Computed values

Within LDA, ordered Ga0.75Al0.25Sb in Amm2 (uniaxial [001] strain of +1.2%) is found to have a cell volume per atom of 28.1 Å³ per atom. Within LDA, W2Ru3Ir3 in P-6m2 is found to have a cell volume per atom of 13.9 Å³ per atom. Sc2AuGa3 in P3m1 was studied in r²SCAN+rVV10, where its cell volume per atom equals 18.1 Å³ per atom. Mg2Ni in C2/m was studied in PBEsol, where its cell volume per atom equals 16.4 Å³ per atom. As measured, Mg2Ni (P6222) has a volume of 17.25 Å³/atom (diffraction). LaPtZn in P-6m2 was studied in PET-OMAD-S (machine-learned potential) (remark: doubtful: it relaxed to a cell whose proportions differ from the given one's by over 8%), where its cell volume per atom equals 21.3 Å³ per atom. rutile HfO2 (+2% biaxial strain parallel to (001)) was studied in TM, where its cell volume per atom equals 12.8 Å³ per atom. Experimentally, unstrained HfO2 (P21/c) has a volume of 11.53 Å³/atom (diffraction). Sr3Sc2O5S in P4/mmm was studied in MACE-MPA-0 (machine-learned potential), where its cell volume per atom equals 16.5 Å³ per atom. Sn3SeS5 in R3 (uniaxial [11-20] strain of -2.25%) was studied in PET-OMAD-S+D3(BJ) (machine-learned potential), where its cell volume per atom equals 21.3 Å³ per atom.